Simulation summary

With r2SCAN, we obtain for the chalcostibite copper antimony disulfide(100) surface (film 6.0 angstroms in thickness) an ionization energy of 5.06 eV. In the lab, CuSbS2 (Pnma) shows an ionisation energy of 4.98 eV (surface cleaned in vacuo, no thermal treatment, Sb- and S-rich surface, XPS).
Calculations on a nanosheet of tetradymite-type Sb2SeTe2 (space group R-3m) (layer count 2) with PBE+D3(BJ) yield an ionization energy of 4.72 eV.
Calculations on a (11-20) slab of potassium lutetium sulfide (KLuS2) (space group R-3m) (film 6.0 angstroms in thickness) with HSE06@PBE yield an ionization energy of 5.00 eV.
With r2SCAN+rVV10, we obtain for a nanosheet of PbZnO2 (space group P4mm) (layer count 3) (remark: doubtful) an ionization energy of 4.30 eV.
Calculations on the In3P2Sb(100) surface (space group I-4m2) (film 4.3 angstroms in thickness) with HSE06 yield an ionization energy of 5.10 eV.
With PBEsol, we obtain for a nanosheet of aluminum nitride (AlN) an ionization energy of 5.42 eV.
With PBE, we obtain for the monoclinic hafnium oxide(010) surface (space group P21/c) (film 7.8 angstroms in thickness) an ionization energy of 3.72 eV.
With r2SCAN+rVV10, we obtain for the MgPbS2(010) surface (space group Pmmn) (film 17.1 angstroms in thickness) an ionization energy of 4.74 eV.
Calculations on the (11-20) surface of Al2PAs (space group R3m) (13.9 Å film) with HSE06 yield an ionization energy of 5.93 eV.
Calculations on the 4H-silicon carbide(10-10) surface (film thickness: 5.3 Å, termination: H) with PBE0@PBE yield an ionization energy of 6.09 eV.
With LDA, we obtain for the In2AlPAs2(010) surface (space group Cm) (film 6.3 angstroms in thickness) an ionization energy of 5.35 eV.
Calculations on the (10-10) surface of MgZnSe2 (space group P63mc) (7.2 Å film) with AM05 yield an ionization energy of 5.99 eV.
Calculations on a nanosheet of Sb4Se3Te3 (space group C2/m) (1 layer thick) with HSE06 yield an ionization energy of 5.42 eV.
With HSE06, we obtain for a sheet of BiSbTe3 (space group C2/m) (1 layer) an ionization energy of 5.36 eV.
Calculations on the (010) surface of Cd3SSeTe (space group Imm2) (4.4 Å film) with PBEsol yield an ionization energy of 5.46 eV.
Calculations on the (11-20) surface of CuPt-ordered AlGaAs2 (space group R3m) (10.2 Å film) with PBE yield an ionization energy of 5.13 eV.
Calculations on a (110) slab of gallium antimonide (GaSb) (≈11 Å thick, Sb → P substitution at the outermost Sb sites) with PBE0@PBE yield an ionization energy of 5.40 eV.
Calculations on a nanosheet of CoCrCl6 with vdW-DF2 yield an ionization energy of 7.22 eV.
With HSE06@PBE, we obtain for a (010) slab of lithium hafnate (Li2HfO3) (space group C2/c) (film 8.9 angstroms in thickness) an ionization energy of 6.75 eV.
Calculations on a (001) slab of HZO (HfZrO4) (space group P21/c) (film 5.3 angstroms in thickness) with HSE06@PBE yield an ionization energy of 7.91 eV.
Calculations on a nanosheet of platinum ditelluride (PtTe2) with PBE yield an ionization energy of 4.77 eV.
With PBEsol, we obtain for the (100) surface of SrYCoO4 (space group I4mm) (3.7 Å film) an ionization energy of 3.19 eV.
Calculations on a sheet of 3R-WS2 (space group R3m) (2 layers) with r2SCAN+rVV10 (remark: doubtful) yield an ionization energy of 5.39 eV. Measurements on WS2 (R3m) find an ionisation energy of 5.74 eV (film, 1 layer).
With HSE06@PBE, we obtain for the wurtzite aluminum antimonide(11-20) surface (film 6.5 angstroms in thickness) an ionization energy of 5.40 eV. Measurements on AlSb (phase not stated) find an ionisation energy of 5.22 eV (photothreshold).
Calculations on the (11-20) surface of geikielite (MgTiO3) (space group R-3) (7.6 Å film) with PBE yield an ionization energy of 6.81 eV.
With revPBE+D3(BJ), we obtain for the KAg2AsO4(100) surface (space group I-42m) (film 11.8 angstroms in thickness) an ionization energy of 5.14 eV.
With r2SCAN+D3(BJ), we obtain for the α-gallium oxide(0001) surface (film 4.5 angstroms in thickness) an ionization energy of 6.35 eV.
With PBEsol, we obtain for the LiSbF2Br2(100) surface (space group Pmn21) (film 7.8 angstroms in thickness) an ionization energy of 6.70 eV.
Calculations on a nanosheet of Hf3Zr2S9Se (space group Cm) (layer count 2) with LDA (remark: doubtful) yield an ionization energy of 6.27 eV.
With LDA, we obtain for a nanosheet of Sn3SSe5 (space group P31m) (1 layer thick) (remark: doubtful) an ionization energy of 6.34 eV.
Calculations on the β-silicon nitride(0001) surface (film 7.3 angstroms in thickness) with r2SCAN yield an ionization energy of 6.02 eV.
With LDA, we obtain for the CdMnZnTe3(010) surface (space group Imm2) (film 4.4 angstroms in thickness) an ionization energy of 4.88 eV.